Calculated properties

Crystal  Symmetry  System  lab value  Theory  Remark  Result
LiSbS2  R-3m  +2% uniaxial strain along [11-20]  -  PBE0@PBE  -  computed band gap Eg 1.95 eV
monoclinic SnSi₇C₈  Pm  -  -  SevenNet-0 (machine-learned potential)  -  wavenumber of the lowest-lying optical phonon at the Brillouin zone centre (negative if imaginary) 118.2 1/cm
MgHf2O5  Cmcm  -0.8% uniaxial strain along [010]  -  r2SCAN  -  a 3.951 Å; length of lattice vector b 10.18 Å; cell length c 10.38 Å; calculated density 7.339 g/cc; mean nearest-neighbour distance 2.005 Å; shortest Hf nearest-neighbour distance 1.961 Å
rock-salt scandium phosphide  Fm3̄m  -  -  optB88-vdW  -  DOS near EF (about ±0.2 eV) 0.124 states/eV per atom; VRH shear modulus G 67.19 GPa; E_Hill 165.8 GPa; C11 235.2 GPa; C12 38.33 GPa; C44 51.81 GPa
tetragonal HZO (HfZrO₄)  P4̄m2  -1.5% biaxial strain in the (001) plane  -  rev-vdW-DF2  -  strain energy 9.061 meV per atom; mean in-plane stress σ∥ (positive = tensile) -8.957 GPa
W₄Te₃S₅  -  ultrathin sheet, +0.75% biaxial strain in its plane  -  WC  -  DOS near EF (about ±0.2 eV) 0.216 states/eV per atom
orthorhombic LaPdGa₂  Cmmm  -3% uniaxial strain along [001]  -  PBE+rVV10L  -  DOS near EF (about ±0.2 eV) 0.661 states/eV per atom
tetragonal pentamolybdenum trisilicide  I4/mcm  -  volume 14.17 Å³/atom (diffraction)  PBE  -  atomic volume 14.4 Å³ per atom
trigonal SnSiC₂  P3m1  -  -  PBEsol  -  atomic volume 13.0 Å³ per atom
monoclinic In₂SbBr  Cm  -  -  PBE+D3(BJ)  -  calculated density 5.443 g/cc; mean nearest-neighbour distance 2.847 Å; a 16.28 Å; length of lattice vector b 4.622 Å; cell length c 10.73 Å; conventional-cell β 102.0 °
orthorhombic PdFe₂Pt₄Ni₅  Pmm2  -  -  r2SCAN  doubtful: it includes the strain energy of another functional's geometry  heat of formation -0.16 eV per atom
Cu3FeSb2  P4mm  -  -  r2SCAN  -  DOS near EF (about ±0.2 eV) 0.413 states/eV per atom; spin polarization near the Fermi level -30.11 %; largest atomic spin magnetic moment 2.940 Bohr magnetons
rhombohedral Mg₆ZnO₇  R3̄m  -  -  SevenNet-0 (machine-learned potential)  -  heat of formation -2.53 eV per atom
orthorhombic GeHfO₃  Amm2  at 6 GPa  -  PBE  -  atomic volume 13.7 Å³ per atom
matlockite-type BaFCl  P4/nmm  -  -  r2SCAN  -  electron effective mass m* 0.55 mₑ
orthorhombic Ba₂Ta₂O₇  Imma  +2.25% biaxial strain in the (010) plane  -  r2SCAN  -  distance from Ta to its farthest first-shell neighbor 2.065 Å; ε⊥ (normal to the (010) plane) -2.012 %